Calculated properties

* TiAl8 (space group I4/mmm, no. 139): DFT-PBEsol (remark: without LO-TO splitting) highest phonon wavenumber at q = 0 (without LO–TO splitting) 295 cm⁻¹
* CaReF6 (space group R-3, no. 148), uniaxially strained by -0.8% along [0001]: B1WC (remark: doubtful: the cell may not be fully relaxed) computed E_gap 3.53 eV
* Se3Te2 (space group Cc), +2.4% biaxial strain in the (001) plane: r2SCAN+D3(BJ) conduction-band effective mass 0.45 m₀
* Rb2SnSe2O8 (space group R-3m, no. 166): DFT-HSE06 formation energy -1.18 eV per atom
* Ti2Bi (space group I4/mmm, no. 139): DFT-r2SCAN unit-cell parameter a 4.143 Å, cell length c 14.30 Å, density 8.245 g/cm^3, mean NN distance 2.920 Å, minimum first-shell distance around Ti 2.915 Å, maximum distance from Ti to its first-shell neighbors 2.968 Å
* LaCrCl2F4 (space group I4/mmm, no. 139), biaxially strained by +2% in the (001) plane, cell otherwise fixed: DFT (LDA) net magnetic moment μ 0.38 Bohr magnetons per atom
* La2Cu4P3 (space group I-4m2, no. 119): DFT-HSE06 formation energy -0.79 eV per atom
* ordered Rb0.5Li0.5HBrCl (space group C2, no. 5), uniaxially strained by -2.4% along [010]: DFT-r2SCAN average volume per atom 25.2 Å3/atom
* AlB2-type chromium diboride, -1.5% biaxial strain parallel to (0001): vdW-DF-cx density of states N(E) averaged over approximately EF ± 0.2 eV 0.731 states/eV per atom, average vF 2.937 10⁵ m/s, spin polarisation in the vicinity of the Fermi level 47.66 %, largest local spin magnetic moment μ_spin 0.735 μB [measured: unstrained CrB2 (hexagonal C32 (AlB2-type), P6/mmm): ordered moment 0.5 μB (single crystal, for Cr, neutron scattering)]
* BeCu2PbSe4 (space group Ama2): MACE-MPA-0 (machine-learned potential) transverse sound velocity vt of the polycrystalline aggregate 1.628 km/s, ΘD (elastic) 191.9 K
* IrAlO4 (space group Cmmm, no. 65): AM05 density of states N(E) averaged over approximately EF ± 0.4 eV 0.467 states/eV per atom
* In4AlN4As (space group R3m), -1.2% uniaxial strain along [0001]: DFT-HSE06 computed E_gap 0.00 eV